Simulation summary

crystal; space group; case; functional; remark; result; measured
Hf5Al2N3; R-3m; +1% uniaxial strain along [11-20], other dimensions held; r2SCAN; -; "density of states within about 0.2 eV of the Fermi energy 0.317 states/eV per atom; strain energy per atom 1.613 meV atom⁻¹; stress along the uniaxial loading direction (positive for tension) 3.476 GPa"; -
Ca3NiMnO6; R-3c, No. 167; -; PBEsol+U; not the ground state; largest atomic spin magnetic moment 3.035 Bohr magnetons; ordered moment 2.2 μB (for Mn, neutron powder diffraction)
CsB3S5; P1, No. 1; +3% uniaxial deformation along [100], cell otherwise fixed; r2SCAN; -; calculated min. direct gap 2.953 eV; -
W2Pt4Ni3; C2/m; +2.4% uniaxial strain along [100]; optB86b-vdW; -; density of states within about 0.2 eV of the Fermi energy 0.485 states/eV per atom; -